Calculated properties

We ran PET-OMat-S (machine-learned potential) on a neutral vacancy on the Nb sublattice (v_Nb) (3-fold site) in Ta3Nb2VN6 (P3, trigonal) (36-atom cell, from the pure elements) and found that its E_form is 3.35 eV.
When SrCaPt6O8 (Pm-3) is calculated with DFT (PBE), the ΔE_f is -1.04 eV/atom.
We ran PBE+D3(BJ) on a two-dimensional crystal of BiSbSeTe2 (R3m, rhombohedral) (2 layers) and found that its cleavage energy E_cl is 0.44 J/m².
When Ag2CuSn (0 1 0) (P2_1/m, monoclinic) (6.8 Å film) is calculated with DFT-LDA, the DOS within ~0.2 eV of E_F is 0.319 states/eV per atom.
When a N-for-O substitution (N_O) (next to 2 Al and 1 Si) in Ga2Al2SiO8 (Cm, monoclinic) (6.25% N) is calculated with r2SCAN meta-GGA, the lattice parameter a is 12.07 Å, the unit cell dimension b is 2.913 Å, the unit-cell edge length c is 9.203 Å, the average distance from the dopant site to its 3 nearest neighbors is 1.865 Å and the atomic volume change ΔΩ/Ω_0 is 1.136 %.
In the lab, SnS2 (P-3m1) shows an ionisation energy of 6.44 eV (single crystal, 300 K, slight surface contamination, possible band bending, XPS). When a sheet of 4H-SnS2 (P63mc) (2 layers) is calculated with PBEsol+D3, the valence band maximum below the vacuum level is 7.01 eV.
When InGaAlP3 (C222_1, orthorhombic) is calculated with DFT (PBE), the calculated lowest direct bandgap is 1.674 eV.
When a F-for-O substitution (F_O) in PdCoOS (R3m, rhombohedral) (1 in 7) is calculated with DFT (PBEsol), the ΔE_sub is -0.66 eV.
When ZrSiO4 (I41/amd) is measured, the volume is 10.90 Å³/atom (diffraction). We ran MACE-MPA-0 (machine-learned potential) on zircon-type ZrSiO4 and found that its V/N is 11.4 Å3/atom.
When a neutral vacancy on the Si sublattice (V_Si) (site 3 of 4) in GeSi4C5 (R3m, rhombohedral) (40-atom cell, from the pure elements) is calculated with DFT (PBE), the E_form is 6.98 eV.
When CaTiO3 (Pnma) is measured, the volume is 11.17 Å³/atom (298 K, diffraction). When orthorhombic CaTiO3 (Pnma) is calculated with DFT (PBEsol), the V/N is 11.1 Å3/atom.
When a neutral vacancy on the Ba sublattice (V_Ba) (7-fold site) in Ba7Ga4As9 (Pmmn, orthorhombic) (40-atom cell, from the pure elements) is calculated with PET-OMAD-S (machine-learned potential), the E_form is 3.96 eV.